First-principles data

| Compound | Symmetry | lab value | Method | Average volume per atom [A^3/atom] |
|---|---|---|---|---|
| beta-Si3N4 | P63/m | volume = 10.39 Å³/atom (150 K, diffraction) | PET-OMAD-S (machine-learned potential) | 10.5 |
| MgPt2In | P4/mmm, #123 | - | PBEsol | 16.5 |
| In4Bi | P-3m1, #164 | - | r2SCAN | 27.8 |
| BaO2 | C2/m, #12 | BaO2 (I4/mmm): volume = 16.33 Å³/atom (diffraction) | SCAN | 16.5 |
| Sn4N4At3Br | Fmm2, #42 | - | vdW-DF2 | 27.7 |
| GeSi2 | C2/m, #12 | - | GFN1-xTB (tight binding) | 22.7 |
| InGaAlPAs2 | Cm, #8 | - | LDA | 23.0 |
| MgHfIrZn | F-43m, #216 | - | MS2 | 16.3 |